GW (G₀W₀@PBE) predicts that Al$_{3}$GaAs$_{4}$ (space group Amm2, no. 38) has a calculated band gap of 1.89 eV. In the lab, Ga0.25Al0.75As (alloy, F-43m) shows a band gap of 2.0 eV (300 K, indirect, Schottky barrier photoresponse).
PET-OMat-S (machine-learned potential) predicts that TiHf$_{3}$N$_{4}$ (space group R$\bar{3}$m, no. 166) has an enthalpy of formation of -1.79 eV atom⁻¹.
WC gives rock-salt silver iodide a conduction-band effective mass of 0.27 m₀. In the lab, AgI (phase not stated) shows an electron mass of 0.53 m_e (weighted average over directions).
SevenNet-0 (machine-learned potential) predicts that t-hafnium oxide has a V/N of 11.3 Å³/atom. In the lab, HfO2 (P21/c) shows a volume of 11.53 Å³/atom (diffraction).
vdW-DF-cx predicts that zirconium silicate (ZrSiO$_{4}$) (space group C2, no. 5) (P = 4 GPa) has a harmonic mean of the directional hole effective masses of 2.761 m₀.
GGA-PBEsol gives NbMoN2 (space group P-6) (-1% uniaxial strain along [11-20]) a c of 5.747 Å, a theoretical density of 8.290 g cm⁻³, a mean nearest-neighbour (NN) spacing of 2.037 Å, a distance from niobium to the closest atom in its first coordination shell of 2.007 Å, a maximum first-shell bond length around niobium of 2.151 Å and a mean transverse strain ε$_{trans}$ of 0.366 %.
GGA-PBE gives Ta$_{3}$HfO$_{8}$ (space group R$\bar{3}$, no. 148) (P = 1.5 GPa) a DOS within ~0.4 eV of E$_{F}$ of 0.660 states/eV per atom.
GGA-PBEsol gives RuLiN (space group P6$_{3}$mc, no. 186) (+2.4% equibiaxial strain in (0001), other strain components zero) an energy difference ΔE with respect to the unstrained lattice of 20.54 meV atom⁻¹ and a mean in-plane stress σ$_{∥}$ (positive = tensile) of 10.72 GPa.
GGA-PBE predicts that L10 PtZn (space group P4/mmm) (-3.6% biaxial strain in the (001) plane, other dimensions held) has a mean nearest-neighbour (NN) spacing of 2.640 Å, a distance from platinum to the closest atom in its first coordination shell of 2.640 Å and a maximum first-shell bond length around platinum of 2.771 Å.
GGA-PBEsol gives Cd3S2Se (space group C2/m) (-2.4% biaxial strain in the (001) plane) (remark: doubtful: the gap is so narrow that the bands may be crossed or inverted) a calculated smallest valence-to-conduction band gap at the same k-point of 0.055 eV.
PET-OMAD-S (machine-learned potential) gives molybdenum (Mo) a V/N of 15.3 Å³/atom. Experimentally, it has a volume of 15.57 Å³/atom (diffraction).
GGA-PBEsol gives pyrite-type gold diantimonide a calculated band gap of 0.00 eV. In experiments on it, the band gap is 0 eV (a metal, no gap).
WC gives hexagonal close-packed silver (relaxed from hcp) a DOS within ~0.2 eV of E$_{F}$ of 0.286 states/eV per atom and a mean Fermi speed of 12.89 10⁵ m/s.
GW (G₀W₀@PBE) predicts that W$_{4}$SSe$_{7}$ (space group Pm, no. 6) has a calculated smallest valence-to-conduction band gap at the same k-point of 1.439 eV.
r²SCAN gives MoWNb (space group P3m1, no. 156) (P = 2 GPa) a lattice parameter a of 4.514 Å, a c of 2.770 Å, a theoretical density of 12.66 g cm⁻³, a mean nearest-neighbour (NN) spacing of 2.757 Å, a distance from molybdenum to the closest atom in its first coordination shell of 2.755 Å and a maximum first-shell bond length around molybdenum of 2.770 Å.
GGA-PBEsol gives YH$_{2}$F (space group P4/mmm, no. 123) (remark: doubtful) a harmonic mean of the directional hole effective masses of 0.684 m₀.